orthorhombic ordered PbS₀.₅Te₀.₅ (space group Pmm2) by PBEsol -> volume per atom 30.5 Å3/atom
trigonal CoIr₂Si₆ (space group P3̄m1) by PET-MAD-S 1.6 (machine-learned potential) -> volume per atom 14.5 Å3/atom
InAlP2 (space group P-4m2) by rVV10 -> volume per atom 23.7 Å3/atom
trigonal Ga₄Al₂NAs₅ (space group P3m1) by PBEsol -> volume per atom 20.9 Å3/atom
HfSi2 (space group Fm-3m) by PET-MAD-S 1.6 (machine-learned potential) -> volume per atom 20.5 Å3/atom [observed: HfSi2 (Cmcm): volume 16.23 Å³/atom (diffraction)]
wurtzite aluminium nitride (space group P6₃mc), uniaxially strained by -0.75% along [112̄0] by PBEsol -> volume per atom 10.5 Å3/atom [observed: unstrained AlN (P63mc): volume 10.43 Å³/atom (diffraction)]
orthorhombic ordered Ge₀.₃₇₅Si₀.₆₂₅ (space group Amm2), ε_biax = +4.5% in the (001) plane by CHGNet 0.3.0 (machine-learned potential) -> volume per atom 22.1 Å3/atom
δ-titanium mononitride, ε_biax = +3.6% in the (001) plane by SCAN -> volume per atom 10.0 Å3/atom [observed: unstrained TiN (Fm-3m): volume 9.49 Å³/atom (diffraction)]
tetragonal Ba₂CuTeSe₆ (space group I4/m) by r²SCAN -> volume per atom 28.7 Å3/atom
ZrNb7N8 (space group Cmmm) by WC -> volume per atom 10.8 Å3/atom
trigonal ZrSiC₂ (space group P3m1) by MACE-MPA-0 (machine-learned potential) -> volume per atom 13.5 Å3/atom
rhombohedral Ca₂Si₃C (space group R32), uniaxially strained by +1.2% along [11̄00] by PBE -> volume per atom 18.0 Å3/atom
orthorhombic ordered Ba₀.₅Sr₀.₅TiO₃ (space group Imm2) by rigid-ion Morse (force field) (remark: doubtful) -> volume per atom 12.5 Å3/atom
InGaS2 (space group P-6m2), at 0.5 GPa by r2SCAN+D3(BJ)-ATM -> volume per atom 23.7 Å3/atom
cubic zirconium monotelluride (space group F4̄3m) by optB86b-vdW -> volume per atom 33.9 Å3/atom [observed: ZrTe (P-6m2): volume 23.63 Å³/atom (diffraction)]
cubic CsSe₂O₆ (space group Fd3̄m) by MACE-MPA-0 (machine-learned potential) -> volume per atom 13.9 Å3/atom